Calculated properties

PBE gives Cd1 Pb4 Se1 Te4 (#160) an atomic volume of 32.9 Å³ per atom.

PBE+U predicts that SrFe5O8 (P4/m) has an atomic volume of 14.8 Å³ per atom.

PBEsol gives Pb3Zn3STe5 (P3m1) an atomic volume of 33.7 Å³ per atom.

r2SCAN predicts that Sb2 Ta3 (#166) has an atomic volume of 21.2 Å³ per atom.

PBE gives Al2 P1 Sb1 (#160) an atomic volume of 25.3 Å³ per atom.

In the lab, AlSb (F-43m) shows a volume of 28.86 Å³/atom (diffraction). PBEsol gives wurtzite AlSb (P63mc) an atomic volume of 29.1 Å³ per atom.

PBE predicts that Ga1 N4 Y3 (#156) (at 8 GPa) has an atomic volume of 15.3 Å³ per atom.

r2SCAN predicts that Cd2 Hg1 Te3 (#119) (-2.4% biaxial strain in the (001) plane) has an atomic volume of 34.8 Å³ per atom.

PBE predicts that Nb2 Zr7 (#187) has an atomic volume of 21.9 Å³ per atom.

MACE-MPA-0 (machine-learned potential) predicts that HgZnSeTe (R3m) (-3% uniaxial strain along [0001]) has an atomic volume of 29.8 Å³ per atom.

As measured, unstrained MgAl2O4 (Fd-3m) has a volume of 9.45 Å³/atom (diffraction). PBE predicts that MgAl$_2$O$_4$ (magnesium aluminium oxide) (#74) (+2.4% biaxial strain in the (010) plane) has an atomic volume of 9.9 Å³ per atom.

MACE-MPA-0+D3(BJ) (machine-learned potential) predicts that S5 Se3 Sn4 (#156) has an atomic volume of 23.5 Å³ per atom.